Simulation summary

At the r2SCAN meta-GGA level, Zr$_3$Ir$_2$PdIn$_2$Al [Amm2] shows a plasma energy ħω_p of 2.77 eV, a Fermi-surface rms average of v$_F$ of 4.09 ×10⁵ m/s, a ρ$_{0λ}$ product of 30.6 ×10⁻¹⁶ Ω m², a lowest free-carrier plasma energy of 1.12 eV, a largest principal value of ω$_p$ of 4.46 eV and a best-axis ρλ of 13.0 ×10⁻¹⁶ Ω m².
At the HSE06 hybrid DFT level, K$_3$U$_2$ZrO$_9$ [P3m1] shows a max abs(m) in U atomic spheres of 0.87 Bohr magnetons.
At the r²SCAN+U level, ZnCrP$_2$O$_7$ [P$\bar{1}$] shows a zinc 3d occupation number per atom of 10, a band center ε_3d − E$_{VBM}$ of occupied Zn states of -6.02 eV, a chromium 3d occupation number per atom of 4.4, a band center ε_3d − E$_{VBM}$ of occupied Cr states of -1.31 eV, a phosphorus 3p occupation number per atom of 1.0 and a band center ε_3p − E$_{VBM}$ of occupied P states of -7.41 eV.
According to r2SCAN meta-GGA, LaCoIrGe2 [I-4m2] has an elastic shear modulus of 57.2 GPa, an elastic modulus of 148 GPa, a Poisson's ratio σ of 0.29, a calculated density of 9.73 g/cm^3, a B of 117 GPa and an elastic anisotropy index Aᵁ of 0.38.
According to r²SCAN+rVV10, Hf$_3$Bi$_2$Te$_2$ [C2/m] has an unscreened free-electron (Drude) plasma energy of 3.45 eV, a smallest principal Drude plasma energy ħω_p of 1.24 eV, a lowest volume plasmon energy E$_p$ of 17.32 eV, a solar absorptance of an opaque sample of 54 %, a daylight transmission at 10 nm thickness of 34 % and a width of the hyperbolic region of 0.33 eV.
At the r²SCAN+U level, Ba3Ti2MoO9 [C2/m] shows a barium 5p occupation number per atom of 5.9, a band center ε_5p − E$_{VBM}$ of occupied Ba states of -11.39 eV, a titanium 3d occupation number per atom of 2.0, a band center ε_3d − E$_{VBM}$ of occupied Ti states of -4.13 eV, a molybdenum 4d occupation number per atom of 3.8 and a band center ε_4d − E$_{VBM}$ of occupied Mo states of -3.88 eV.
According to r2SCAN meta-GGA, HfMoSb$_4$ [Cm] has a magnitude of C$_Q$(Mo) of 4.27 MHz and a highest nuclear quadrupole resonance frequency of molybdenum of 1.21 MHz.
At the r2SCAN meta-GGA level, CrNiRhIr [Pmm2] shows a plasma energy ħω_p of 5.90 eV, a Fermi-surface rms average of v$_F$ of 4.26 ×10⁵ m/s, a ρ$_{0λ}$ product of 6.58 ×10⁻¹⁶ Ω m², a lowest free-carrier plasma energy of 5.42 eV, a largest principal value of ω$_p$ of 6.65 eV and a best-axis ρλ of 5.43 ×10⁻¹⁶ Ω m².
At the r²SCAN+rVV10 level, Ba3CeTiS6 [R-3c] shows a m$_e$* of 3.10 mₑ.
According to r²SCAN+rVV10 shifted to the HSE06 gap, C13H22O2 [Cc] has a direct optical absorption onset E$_{onset}$ at 1 μm⁻¹ of 5.03 eV, a computed E$_{onset}$ − E$_g$ of 0.07 eV, a direct optical absorption onset E$_{onset}$ at 10 μm⁻¹ of 5.07 eV, an optical absorption coefficient for vertical transitions at a wavelength of 589 nm of 0.00 per μm and a η$_{max}$ of an ideal 0.5 μm thick solar cell (direct transitions only) of 0.0 %.
According to r2SCAN meta-GGA, K$_2$CuF$_5$ [P4/mmm] has an energy above the ground-state hull of 16 meV atom⁻¹, a cohesive energy per atom of 3.69 eV atom⁻¹ and a calculated density of 3.01 g/cm^3.
According to r2SCAN meta-GGA, Cu2AuIn [Pmmn] has a plasma energy ħω_p of 8.13 eV, a Fermi-surface rms average of v$_F$ of 11.6 ×10⁵ m/s, a ρ$_{0λ}$ product of 9.02 ×10⁻¹⁶ Ω m², a lowest free-carrier plasma energy of 7.70 eV, a largest principal value of ω$_p$ of 8.62 eV and a best-axis ρλ of 8.16 ×10⁻¹⁶ Ω m².
In experiments on PtSn(NH3)4Cl6 (Cmce), the volume is 14.23 Å³/atom (295 K, diffraction). At the r²SCAN+rVV10 level, PtSn(NH$_3$)$_4$Cl$_6$ [Cmce] shows an average volume per atom of 13.8 A^3/atom.
At the r2SCAN meta-GGA level, Mn2CoNi9 [P4/mmm] (remark: metallic, and in good metals electrons carry most of the heat) shows a B/G of 1.96, a longitudinal acoustic velocity of 6.04 km s⁻¹, a shear wave velocity of 3.33 km s⁻¹, a Debye sound velocity v$_D$ of 3.71 km s⁻¹, a Θ$_D$ of 496 K and a glass limit of κ$_{lat}$ of 1.4 W/(m·K).
According to r2SCAN meta-GGA, LaRhGa5 [P4/mmm] has a B$_0$ of 86 GPa.
At the r²SCAN+rVV10 level, RbKIn2Te4 [I422, no. 97] shows a zz component of the Te electric-field-gradient tensor in its principal axis system of -37.7 ×10²¹ V/m² and an asymmetry parameter η of the Te EFG tensor of 0.40.
According to r2SCAN meta-GGA, Pd$_3$AgZn$_4$ [Pmmm] has a palladium 4d occupation number per atom of 9.6, a DOS-weighted average of E − E$_F$ over occupied Pd 4d states of -3.29 eV, a silver 4d occupation number per atom of 9.9, a DOS-weighted average of E − E$_F$ over occupied Ag 4d states of -5.62 eV, a zinc 3d occupation number per atom of 10 and a DOS-weighted average of E − E$_F$ over occupied Zn 3d states of -7.57 eV.
At the r2SCAN meta-GGA level, Sc$_4$RuRh$_3$ [Pmmm] shows an average Bader volume of Sc of 10.0 Å^3, an average Bader volume of Ru of 22.9 Å^3 and an average Bader volume of Rh of 22.8 Å^3.
According to r2SCAN meta-GGA, Mg$_4$PdPt$_3$ [R$\bar{3}$m] has an average volume per atom of 15.5 A^3/atom.
At the r2SCAN meta-GGA level, YZr3Co8 [R3m] shows a zz component of the Y electric-field-gradient tensor in its principal axis system of -0.33 ×10²¹ V/m² and an asymmetry parameter η of the Y EFG tensor of 0.00.
At the r²SCAN+rVV10 level, CuInSiSe$_4$ [I$\bar{4}$] shows a linear pressure coefficient of E$_g$ of 66.3 meV/GPa, a computed derivative of the band gap with respect to ln V of -2.78 eV, a computed direct-gap volume deformation potential a$_V$ of -2.78 eV and a B of 42.0 GPa.
At the HSE06 hybrid DFT level, NaAg$_7$Cl$_{12}$ [Im$\bar{3}$] shows a computed spin-resolved band gap (one channel) of 3.64 eV.
According to r²SCAN+rVV10, Cs$_4$Sn$_2$Te$_7$ [C2/c] has a m*$_{DOS}$ (electrons) of 1.7 mₑ, a N$_C$ (300 K) of 5.4e+19 cm⁻³, an E$_{CB2}$ − E$_{CB1}$ of 0.00 eV, a hole eff. mass of 3.8 mₑ, an effective hole mass for density of states calculations of 6.6 mₑ and a VB effective density of states at 300 K of 4.2e+20 cm⁻³.
According to r2SCAN meta-GGA, LaZr$_2$Zn$_9$ [R$\bar{3}$m] has a lanthanum 5d occupation number per atom of 3.2, a DOS-weighted average of E − E$_F$ over occupied La 5d states of -2.26 eV, a lanthanum 4f occupation number per atom of 0.2, a DOS-weighted average of E − E$_F$ over occupied La 4f states of -1.44 eV, a zirconium 4d occupation number per atom of 3.5 and a DOS-weighted average of E − E$_F$ over occupied Zr 4d states of -1.53 eV.